Simulation summary

strontium uranate (space group Pbcm, no. 57), (001)-oriented surface | r²SCAN | specific surface energy: 0.92 J/m^2
AlTi3O6 (space group R-3) | r²SCAN | cell volume per atom: 10.3 Å³ per atom
Ta3Ni2Si (space group Fd-3m), (331) surface, no spin | r²SCAN | specific surface energy: 2.85 J/m^2
Mo3NH3 (space group R-3m, no. 166) | BEEF-vdW | crystal density: 8.09 g/cm^3 | DOS at the Fermi level: 0.49 per eV per atom
In2SiSe4 (space group I222, no. 23) | derived from HSE06, and from the study of doping limits (r2SCAN+rVV10, against HSE06's band edges) | width of the Fermi-level window between the doping limits: 0.46 eV
Pd4Cu5 (space group I4/mmm) | r²SCAN | crystal density: 10.44 g/cm^3 | cohesive energy: 4.07 eV per atom | DOS at the Fermi level: 0.477 per eV per atom
NbCoSn (space group F-43m), interstitial H | r²SCAN | H–host binding energy for a single guest atom: -1.04 eV | change in cell volume induced by one extra hydrogen atom: 3.1 Å3 | change in total cell magnetisation on addition of one hydrogen atom: 0.00 Bohr magnetons
Mg31Zn8GeO40 (space group P4/m) | r²SCAN | cell volume per atom: 9.5 Å³ per atom
Ca2Mg9Rh4 (space group I4/mmm, no. 139), (001)-oriented surface | r²SCAN | specific surface energy: 0.93 J/m^2
bismuthyl nitrate (space group Pcca, no. 54) | optB86b-vdW | net spin moment: 0.00 μB per atom
kieserite-type MgSeO4·H2O (space group C2/c) | PBEsol, with faces that a learned potential relaxed and DFT didn't | E_f (5 nm NP, from slabs relaxed by MLIP, not DFT): -1.337 eV per atom
Ba4SrO5 (space group I4/m, no. 87) | r²SCAN | net spin moment: 0.00 μB per atom
ZrTaRu2 (space group Fm-3m, no. 225), (111)-oriented surface | r²SCAN | WF: 3.09 eV
PmSmF6 (space group P321, no. 150) | r²SCAN | cell volume per atom: 12.4 Å³ per atom
ThMo6Se8 (space group R-3, no. 148), (10-11)-oriented surface | r²SCAN (remark: perhaps lowered by a distortion) | specific surface energy: 0.57 J/m^2
CoAsO4 (space group P3121, no. 152) | r2SCAN+U | bulk modulus B_0: 32 GPa
Ba2LaIn4B4N4 (space group P-6m2, no. 187) | r²SCAN | shear modulus: 30 GPa | modulus of elasticity: 78 GPa
calcium indium sulfide (space group I-4, no. 82) | r2SCAN+rVV10 | cell volume per atom: 25.2 Å³ per atom [experiment: CaIn2S4 (Fd-3m): volume = 22.33 Å³/atom (diffraction)]
ZnGeTe2 (space group P3m1) | HSE06 | computed bandgap energy: 1.47 eV
Ga4Sb3As (space group P-43m, no. 215), (310)-oriented surface | r2SCAN+rVV10 | specific surface energy: 0.78 J/m^2
Ba2LuBO2N2 (space group C2/m, no. 12) | r²SCAN | heat of formation: -2.27 eV per atom
CsRbC2O4 (space group P21/c, no. 14) | HSE06 | computed bandgap energy: 5.97 eV
Ga2AlGe3As3O18 (space group P321, no. 150) | r2SCAN+rVV10 | crystal density: 6.15 g/cm^3 | energy above the convex hull of competing phases: 116 meV atom⁻¹ | cohesive energy: 4.83 eV per atom
TaPt4 (space group I4/m) | r²SCAN | area-weighted mean surface energy from the Wulff construction: 1.93 J/m^2 | Wulff shape flatness: 1 | crystal elongation from the Wulff construction: 1.02 | equilibrium crystal shape (ECS) sphericity Ψ: 0.93 | ΔE_f (5 nm particle): -0.352 eV per atom